Computed values

When the point defect Ge_Sn in AuInSn (P42/mmc, no. 131) (25% Ge-doped) is calculated with GGA-PBEsol, the density of electronic states g(E) within roughly 0.4 eV on either side of the Fermi level is 0.360 states/eV per atom.
When Ag5Cu4 (P-3m1, no. 164) is calculated with EAM (force field), the lowest zone-center optical phonon frequency (negative if imaginary) is 28.86 cm⁻¹.
We ran r²SCAN on the point defect Mg_Ca in C15 CaRh2 (1 out of 8) (remark: doubtful) and found that its energy of substitution is 0.49 eV.
We ran GGA-PBEsol on the point defect Si_P in NaHgPO4 (Cmcm, no. 63) (1 out of 4) and found that its cell spin magnetic moment is 0.999 μB and its max. atomic spin moment ms is 0.189 μB.
When the (11-20) surface of MAX-phase V2CGe (slab thickness = 4.5 Å) is calculated with r²SCAN, the specific surface energy is 2.49 J/m^2.
We ran Stillinger-Weber (force field) on Hg3Zn3SeS3Te2 (Cm, no. 8) and found that its bulk modulus B0 is 69 GPa.
We ran GGA-PBEsol on the (010) surface of PtSeTe (P21/m, no. 11) (slab thickness = 7.8 Å) and found that its vacuum work function is 5.07 eV.
When the (010) surface of Mo2N3 (Cm, no. 8) (slab thickness = 17.1 Å) is calculated with GGA-PBEsol, the specific surface energy is 2.56 J/m^2.
In the lab, undoped Lu2SiO5 (C2/c) shows an optical gap of 6.6 eV (8 K). When the point defect W_Lu (site 2 of 2) in lutetium orthosilicate (P21/c, no. 14) (1 out of 8) is calculated with GGA-PBEsol, the calculated largest spacing between adjacent energy levels near the Fermi level is 2.711 eV and the calculated energy of the lowest unoccupied state relative to the highest occupied state is 0.782 eV.
We ran GGA-PBEsol on a sheet of GeSbTe3 and found that its density of electronic states g(E) within roughly 0.4 eV on either side of the Fermi level is 0.465 states/eV per atom.
When SrTiNiAs2 (I-4m2, no. 119) is calculated with PBEsol+DMFT, the largest paramagnetic-state d-shell local moment at long times is 0.090 μB, the maximum instantaneous local moment of a d shell is 1.617 μB and the quasiparticle mass enhancement is 1.319.
When Ta5TiIn2 (I4/mmm) is calculated with GGA-PBEsol, the volume per atom is 18.2 Å³/atom.
We ran GGA-PBEsol on the point defect Zn_In in indium disilicate (Fd-3m, no. 227) (1 out of 8) and found that its energy of substitution is 1.61 eV.
We ran r2SCAN-L on the point defect K_Bi in GeBi2Te4 (R-3m, no. 166) (1 out of 8) (remark: doubtful: it includes the strain energy of another functional's geometry) and found that its energy of substitution is -0.05 eV.
When Bi substituting for S (site 3 of 3) in AgCd2GaS4 (Pmn21) (1 in 16) is calculated with vdW-DF-cx, the cell spin magnetic moment is 1 μB.
We ran AM05 on GeSiO4 (P21/c, no. 14) (remark: doubtful: it includes the strain energy of another functional's geometry) and found that its formation enthalpy is -2.10 eV/atom.